Calculations on CaC2-type BaO2 with an estimate of Ce³⁺'s light (PBEsol ΔSCF and a learned potential's force constants) yield an estimated Stokes shift of Ce³⁺ of 0.61 eV and an estimated width of each of Ce³⁺'s two emission bands at 300 K of 341 meV.

Calculations on SbTe (P-3m1) with rev-vdW-DF2 yield a volume of 32 Å³ per atom.

Calculations on VOBr (Pmmn) (scheme: MBD-FI, parts: layers) with HSE06+TS (on r2SCAN+U+rVV10's structures) yield an exfoliation energy in HSE06+TS of 18.3 meV/Å².

Calculations on B2 Ni5 O10 Zr1 (Pnma) with r2SCAN meta-GGA yield a largest atomic moment of 1.64 μB, a magnetisation of 0.00 T and a lead of parallel spins over the best other order of -25 meV per magnetic atom.

Calculations on Al1 Ti4 Zn3 (Pmmm) with r2SCAN+rVV10 yield an energy of formation of -0.3 eV per atom.

With an optimally tuned hybrid with spin-orbit coupling, we obtain for Au2 Ba1 O8 Sr4 (I4/mmm) a calculated band gap of 3.5 eV.

With r2SCAN meta-GGA, we obtain for Al1 Fe3 Mn4 (Fmmm) a net moment of 0.6 μB per atom.

With HSE06 hybrid DFT, we obtain for Hg5TeS4 (P3m1) a calculated band gap of 0.0 eV.